Simulation summary

Compound & Symmetry & Case & Functional & Result & measured \\
\hline
Mg2PBr & R3m & Si substituting for P, 1 in 7 & PBE & lattice constant a 4.298 Å; lattice constant c 21.57 Å; mean distance from the doped site to its 4 nearest neighbours 2.580 Å; change in volume per atom 1.379 % & - \\
In4SbAs3 & P-43m & - & PBE & lattice constant a 6.306 Å & - \\
orthorhombic Nb2CN & Imm2 & - & PBEsol & lattice constant a 3.023 Å; lattice constant b 10.81 Å; lattice constant c 5.223 Å; density 8.241 g/cm³; mean distance to the nearest neighbour 2.192 Å; shortest distance between two atoms 2.186 Å & - \\
tetragonal Ni2TlS2 & I4/mmm & iron substituting for nickel, substituted fraction x = 1/10 & PBEsol & lattice constant a 3.707 Å; lattice constant c 12.63 Å; mean distance from the doped site to its 4 nearest neighbours 2.190 Å; change in volume per atom 0.205 % & - \\
CuAu-ordered Ga2PAs & P-4m2 & Te substituting for As, 1 in 8 & PBEsol & lattice constant a 3.956 Å; lattice constant c 5.582 Å; mean distance from the doped site to its 4 nearest neighbours 2.664 Å; change in volume per atom 2.362 % & - \\
monoclinic Ge7Si3 & Cm & boron substituting for silicon (site 1 of 3), substituted fraction x = 1/9 & PBEsol & lattice constant a 6.792 Å; lattice constant b 3.922 Å; lattice constant c 16.22 Å; mean distance from the doped site to its 4 nearest neighbours 2.133 Å; change in volume per atom -2.840 % & - \\
hexagonal Ti4ZnSiC2 & P-6m2 & - & PBE & lattice constant a 3.055 Å; lattice constant c 13.27 Å & - \\
CoNiCu & - & (100) film, about 12 Å thick ({0001} on the underlying hexagonal axes) & PBEsol & lattice constant a 2.450 Å; lattice constant b 4.302 Å; mean distance to the nearest neighbour 2.427 Å; height between the outermost atoms 10.18 Å & - \\
trigonal WNbS3Te & P3m1 & - & PBE+D3(BJ) & lattice constant a 3.230 Å; lattice constant c 12.77 Å & - \\
vacancy-ordered double perovskite Cs2SnCl6 & Fm-3m & - & r2SCAN & lattice constant a 10.47 Å & a = 10.381 Å (cubic) \\
rhombohedral Al2TeSe & R3m & - & PBE+D3(BJ) & lattice constant a 3.901 Å; lattice constant c 24.93 Å & - \\
Ru5Pt & P-6m2 & Ag substituting for Ru (site 3 of 3), under +1.5% of biaxial strain in the (0001) plane, 1 in 20 & PBE & lattice constant a 2.776 Å; lattice constant c 13.00 Å; mean distance from the doped site to its 12 nearest neighbours 2.754 Å; change in volume per atom 0.597 % & - \\
SnGeSi4 & Cm & - & r2SCAN & lattice constant a 11.14 Å; lattice constant b 3.982 Å; lattice constant c 13.26 Å & - \\
chalcopyrite AgGaSe2 & I-42d & As substituting for Se, 1 in 16 & PBE & lattice constant a 6.045 Å; lattice constant c 11.29 Å; mean distance from the doped site to its 4 nearest neighbours 2.514 Å; change in volume per atom -0.116 % & - \\
Cu2O & P42/nnm & Mn substituting for Cu, under -1.5% of biaxial strain in the (001) plane, 1 in 16 & PBEsol & lattice constant a 4.170 Å; lattice constant c 4.356 Å; mean distance from the doped site to its 2 nearest neighbours 1.872 Å; change in volume per atom 0.728 % & - \\
trigonal Ga4Se3S & P3m1 & arsenic substituting for sulfur, substituted fraction x = 1/4 & PBE+D3(BJ) & lattice constant a 3.769 Å; lattice constant c 15.41 Å; mean distance from the doped site to its 3 nearest neighbours 2.434 Å; change in volume per atom -0.384 % & - \\
orthorhombic Rb2Pd3Se4 & Fddd & - & PBEsol & lattice constant a 6.347 Å; lattice constant b 11.07 Å; lattice constant c 26.92 Å; density 5.659 g/cm³; mean distance to the nearest neighbour 2.708 Å; shortest distance between two atoms 2.453 Å & a = 6.353, b = 11.076, c = 27.092 Å (powder X-ray diffraction, on the paper's own axes) \\
rhombohedral Hf3TaC4 & R-3m & - & PBE & lattice constant a 3.256 Å; lattice constant c 31.97 Å & - \\
hexagonal Ni3Sn & - & lead substituting for tin, substituted fraction x = 1/6 & PBEsol & lattice constant a 5.251 Å; lattice constant c 4.204 Å; mean distance from the doped site to its 12 nearest neighbours 2.656 Å; change in volume per atom 1.000 % & - \\
trigonal WMoS4 & P-3m1 & bromine substituting for sulfur (site 3 of 4), substituted fraction x = 1/32 & r2SCAN+D3(BJ) & lattice constant a 3.170 Å; lattice constant c 24.83 Å; mean distance from the doped site to its 3 nearest neighbours 2.643 Å; change in volume per atom 0.441 % & - \\
orthorhombic Nb2S3Te & Pmn2_1 & - & PBE+D3(BJ) & lattice constant a 3.281 Å; lattice constant b 5.897 Å; lattice constant c 12.77 Å; density 5.507 g/cm³; mean distance to the nearest neighbour 2.513 Å; mean spacing of the layers 6.383 Å & - \\
β-gallium monoselenide & - & - & r2SCAN+D3(BJ) & lattice constant a 3.756 Å; lattice constant c 16.18 Å & a = 3.76, c = 15.94 Å (X-ray diffraction) \\
corundum divanadium trioxide & R-3c & - & PBEsol & lattice constant a 4.774 Å; lattice constant c 14.23 Å & a = 4.99, c = 13.98 Å (karelianite) \\
rock-salt tin monophosphide & Fm-3m & silicon substituting for phosphorus, substituted fraction x = 1/16 & PBEsol & lattice constant a 5.512 Å; mean distance from the doped site to its 6 nearest neighbours 2.754 Å; change in volume per atom -0.005 % & - \\
HfZr3O8 & Pmm2 & Bi substituting for Zr (site 2 of 2), 1 in 6 & PBEsol & lattice constant a 3.614 Å; lattice constant b 7.213 Å; lattice constant c 5.228 Å; mean distance from the doped site to its 4 nearest neighbours 2.195 Å; change in volume per atom 3.063 % & - \\
cubic rubidium silicofluoride & Fm-3m & hydrogen substituting for fluorine, substituted fraction x = 1/24 & r2SCAN & lattice constant a 8.380 Å; mean distance from the doped site to its nearest neighbour 1.521 Å; change in volume per atom -0.159 % & - \\
trigonal SiGe5C6 & P31m & - & PBEsol & lattice constant a 5.517 Å; lattice constant c 5.492 Å; density 5.314 g/cm³; mean distance to the nearest neighbour 1.783 Å; shortest distance between two atoms 1.585 Å & - \\
orthorhombic Zr3Ta3Mo2Si4 & Amm2 & tungsten substituting for molybdenum (next to 1 Mo, 4 Si, 6 Ta and 4 Zr), substituted fraction x = 1/4 & PBEsol & lattice constant a 5.105 Å; lattice constant b 8.668 Å; lattice constant c 8.861 Å; mean distance from the doped site to its 15 nearest neighbours 3.019 Å; change in volume per atom -0.059 % & - \\
hexagonal SnMoS4 & P-6m2 & - & r2SCAN+D3(BJ) & lattice constant a 3.375 Å; lattice constant c 12.19 Å & - \\
calcium monosilicide & - & film, in (001) orientation,, approximately 10 Å thick & PBEsol & lattice constant a 4.473 Å; lattice constant b 10.65 Å; mean distance to the nearest neighbour 2.724 Å; height between the outermost atoms 8.172 Å & - \\
PbSnTe2 & - & film, in (110) orientation,, ~10 Å thick ({100} of the parent cubic lattice) & PBEsol & lattice constant a 6.366 Å; lattice constant b 6.369 Å; mean distance to the nearest neighbour 3.088 Å; height between the outermost atoms 6.343 Å & - \\
trigonal InGa3Se2S2 & P3m1 & phosphorus substituting for sulfur (next to 3 Ga), substituted fraction x = 1/8 & PBE+D3(BJ) & lattice constant a 3.768 Å; lattice constant c 15.70 Å; mean distance from the doped site to its 3 nearest neighbours 2.343 Å; change in volume per atom -0.703 % & - \\